## Co2 Ni1 Si6 (space group I4/mmm), (110)-plane biaxial strain: -0.8%
vdW-DF2 results
computed Eg: 0.0 eV

## C3 Ge2 Pb5 (space group R3m), at 1 gigapascals
r2SCAN results
computed Eg: 0.0 eV

## CrMo2N3 (space group P-3m1)
LDA results
computed Eg: 0.0 eV

## Nb1 O4 Sc1 (space group Cmmm)
HSE06 results
computed Eg: 3.5 eV
experiment: Nb1 O4 Sc1 (monoclinic wolframite-type, P2/c): band gap 4.8 eV (powder, UV-vis diffuse reflectance)

## Cd1 Pb3 Te4 (space group P4/mmm)
HSEsol results
remark: doubtful: so small a gap may close between the k-points
computed Eg: 0.0 eV

## Ge1 S2 Sb2 Te2 (space group R3m), (0001)-plane biaxial strain: +3%
HSE06 results
computed Eg: 0.7 eV

## Bi1 Sb2 Te3 (space group P3m1)
PW91 results
remark: doubtful: the gap is so narrow that the bands may be crossed or inverted
computed Eg: 0.1 eV

## Ge1 O6 Si1 Ti1 (space group P2), uniaxial strain ∥ [010]: -2%
GLLB-SC results
computed Eg: 6.9 eV